DFT results

- Cd4ZnS5 in Imm2, (010) surface, 10.2 Å film: HSEsol VBM depth below vacuum 6.6 eV
- ThOPo in #129, free-standing 2D crystal, 2 layers thick: HISS VBM depth below vacuum 5.7 eV
- Cs2SnBr4I2 in I4/mmm, (100) surface, 11.9 Å film: HSE VBM depth below vacuum 7.0 eV
- (1 1 0)-oriented SrSnO₃ surface in #63, 6.1 Å thick: AM05 VBM depth below vacuum 5.1 eV; vs experiment: SrSnO3 (Pnma): ionisation energy 7.923 eV (film, 11 nm, in situ UPS)
- (11-20)-oriented MgBe₂P₂ surface in #164, 12.7 Å thick: SOGGA VBM depth below vacuum 4.6 eV
- (1 1 0)-oriented Tl₂Pb₂Se₃ surface in #12, 8.2 Å thick: GGA-PBEsol VBM depth below vacuum 4.6 eV
- (1 0 0)-oriented Ge-III surface, 8.9 Å thick hydrogen-passivated film: optB88-vdW VBM depth below vacuum 5.1 eV
- BeZn₂Te₃, (100) surface slab, approx. thickness: 8 Å, orientation: {110} (parent cubic basis), substitution: O for outermost Te: HSE VBM depth below vacuum 6.6 eV
- (1 1 0)-oriented BaAgAsTe₃ surface in #11, 7.8 Å thick: TM VBM depth below vacuum 4.2 eV
- BaCaSn in Pnma, (010) surface, 7.9 Å film: GGA-PBEsol VBM depth below vacuum 3.0 eV
- (11-20)-oriented SrHOCl surface in #186, 8.2 Å thick: HISS VBM depth below vacuum 7.7 eV
- (1 0 0)-oriented ordered GaP₀.₄Sb₀.₆ surface in #44, 8.3 Å thick: HSE VBM depth below vacuum 5.3 eV
- ZnMoO4 in C2/c, sheet, 2 layers: HSE VBM depth below vacuum 8.8 eV
- (1 0 0)-oriented CsHO surface in #62, 11.0 Å thick: DFT-LDA VBM depth below vacuum 3.8 eV
- (0 1 0)-oriented Li₃BrI₂ surface in #44, 13.1 Å thick: MGGAC VBM depth below vacuum 7.4 eV
- (1 0 0)-oriented Rb₅Au₃O₂ surface in #55, 14.6 Å thick: AM05 VBM depth below vacuum 2.3 eV
- (0 1 0)-oriented Rb₂HOCl surface in #11, 4.4 Å thick: r²SCAN VBM depth below vacuum 4.8 eV
- (0 1 0)-oriented AgInSeTe surface in #9, 4.4 Å thick: TASK VBM depth below vacuum 5.8 eV
- (11-20)-oriented Ti₂FeCoSb₂ surface in #160, 6.2 Å thick: r²SCAN (remark: doubtful) VBM depth below vacuum 4.2 eV
- K2Pt in Fm-3m, (110) surface, 10.6 Å film: GGA-PBEsol VBM depth below vacuum 3.2 eV
- Sb₂Te₅ in #12, free-standing 2D crystal, number of layers: 1: MS-PBEl VBM depth below vacuum 5.2 eV
- (11-20)-oriented CdS surface in #160, 6.2 Å thick: HSE VBM depth below vacuum 6.6 eV; vs experiment: CdS (P63mc): ionisation energy 7.26 eV (photoemission)
- (1 1 0)-oriented Mg₃MoN₄ surface in #12, 11.2 Å thick: DFT-LDA VBM depth below vacuum 4.7 eV
- (1 0 0)-oriented ordered Si₀.₅Ge₀.₂₅Sn₀.₂₅ surface in #40, 12.1 Å thick hydrogen-passivated film: r²SCAN VBM depth below vacuum 4.5 eV
- (1 1 0)-oriented Na₂LiRhH₆ surface in #225, 10.2 Å thick: GGA-PBEsol VBM depth below vacuum 5.4 eV
- GaSe, free-standing 2D crystal: mTASK VBM depth below vacuum 5.8 eV
- (0 1 0)-oriented Mg₂Nb₂O₇ surface in #12, 4.4 Å thick: GGA-PBEsol VBM depth below vacuum 6.6 eV
- CrSCl in #59, free-standing 2D crystal, number of layers: 1: vdW-DF VBM depth below vacuum 6.5 eV
- RbNaCdO₂, (001) surface slab, about 7 Å thick, orientation given in the ordered crystal's axes, with potassium in place of the outermost rubidium: GGA-PBEsol VBM depth below vacuum 3.9 eV
- Li₂PdI₆, Na-on-Li substitution in a sheet, substitution level 1/8: TM VBM depth below vacuum 6.3 eV
- (0 1 0)-oriented In₂SnBr₂I₂ surface in #12, 10.8 Å thick: GGA-PBEsol VBM depth below vacuum 4.9 eV
- Li₂TeI₆, Se-on-Te substitution in a sheet, substitution level 1/7: HISS VBM depth below vacuum 7.1 eV